Simulation summary

## ordered SiTe0.25Se0.75 in Pmn21
r2SCAN+rVV10 results
volume: 22.3 Å³/atom

## (100) In5Bi3 surface in I4/mcm
RPBE results
work function: 3.93 eV

## CuAu2AsS4 in I-42m
HSE06 results
net moment: 0.00 μB/atom

## Ca3MgO in Pm-3m
r2SCAN results
bulk modulus: 44 GPa

## WSe2 in P63/mmc, Ru_W
the study of a defect in HSE06 (with r2SCAN+rVV10's lattice and size correction) results
defect's donor level by HSE06, below the conduction-band bottom: 1.05 eV
defect's acceptor level by HSE06, above the valence-band top: 1.38 eV
defect's deepest level by HSE06, from the nearer band edge: 0.47 eV

## RbNdTe4 in P4/nbm
r2SCAN+rVV10 results
shear modulus: 18 GPa
Young's modulus: 45 GPa

## PdGe64 in R-3m, interstitial S
r2SCAN results
remark: with the framework broken
binding energy of one added S atom: -1.26 eV

## Sr15Ni16CrO48 in P1
r2SCAN+U results
volume: 12.0 Å³/atom

## Sr4Zr3TiO12 in P-1, start: r²SCAN
GW (G₀W₀@r2SCAN) results
calculated band gap: 4.71 eV

## PbSnTeSe in R3m
r2SCAN+rVV10 results
volume: 30.3 Å³/atom

## Ta2Fe3Ga in P63/mmc
r2SCAN results
density: 12.17 g/cm³
energy above competing phases: -40 meV/atom
cohesive energy: 5.65 eV/atom
states at Fermi level: 0.67 per eV per atom

## HgZn2S3 in Cc
evGW0 results
calculated band gap: 2.44 eV

## BiInTe in P21/m, neutral V_Te
r2SCAN+rVV10 results
change of the net moment by a vacancy: 0.00 μB

## Hg2Cd2ZnTe5 in I-4m2, Co_i
r2SCAN+rVV10 results
remark: may include the filling of a band
binding energy of one added Co atom: -1.94 eV

## (130) AgSn2Se3 surface in C2/m
r2SCAN+rVV10 results
surface energy: 0.44 J/m2

## In32SbP31 in P-43m, spin polarisation off
r2SCAN+rVV10 results
volume: 25.7 Å³/atom

## LiPd2Bi2 in P-6m2
r2SCAN results
shear modulus: 21 GPa
Young's modulus: 59 GPa

## (100) CrVMoO7 surface in P-1, on: anion
r2SCAN+U results
adsorption energy of H on an anion: -0.54 eV

## SrIn2O4 in Pnma
HSE06 results
energy of formation: -2.01 eV/atom

## (101) Cu4TiTe4 surface in I-42m
r2SCAN results
remark: may be polar
surface energy: 0.52 J/m2

## sulvanite Cu3NbS4
r2SCAN results
volume: 20.6 Å³/atom
experiment: volume = 20.80 Å³/atom (294 K, diffraction)

## PbSc3Te2 in Immm
r2SCAN+rVV10 results
bulk modulus: 67 GPa

## SrWN3 in P1
G₀W₀@r2SCAN (with r2SCAN's spin-orbit coupling added) results
calculated least direct gap by G0W0 with spin-orbit coupling: 2.26 eV
calculated excess of the least direct gap over the band gap by G0W0 with spin-orbit coupling: 0.28 eV

## Ti4AlSi7 in Pmm2
r2SCAN results
density: 4.01 g/cm³
energy above competing phases: -6 meV/atom
cohesive energy: 5.14 eV/atom
states at Fermi level: 0.23 per eV per atom